Computed values

MnGeO4 (#60) by r2SCAN+rVV10 → cell volume per atom 9.1 A^3/atom
Zr3Te2 (#139) by rev-vdW-DF2 → cell volume per atom 25.1 A^3/atom
monoclinic zinc metasilicate pyroxene by r2SCAN+rVV10 → cell volume per atom 10.9 A^3/atom; vs experimental value: volume 11.05 Å³/atom (diffraction)
KNa2VO4 (#121) by r2SCAN → cell volume per atom 14.9 A^3/atom
ScHf2TaCo4Sb4 (P-42m) by r2SCAN → cell volume per atom 18.0 A^3/atom
Li2B6C15N3 (#189) by r2SCAN → cell volume per atom 9.6 A^3/atom
Al2Te3 (Cmc21) by HSE06 → cell volume per atom 32.8 A^3/atom
Mg2SnSiP4 (#82) by r2SCAN+rVV10 → cell volume per atom 22.7 A^3/atom
LaGaSi5N8 (Cm) by HSE06 → cell volume per atom 12.2 A^3/atom
dimagnesium silicate (Mg2SiO4) (#36) by r2SCAN → cell volume per atom 8.7 A^3/atom; vs experimental value: Mg2SiO4 (Pnma): volume 10.37 Å³/atom (diffraction)
Ga2Al4O9 (#165) by r2SCAN → cell volume per atom 8.9 A^3/atom
HfTi4Ni15 (#83) by BEEF-vdW → cell volume per atom 12.2 A^3/atom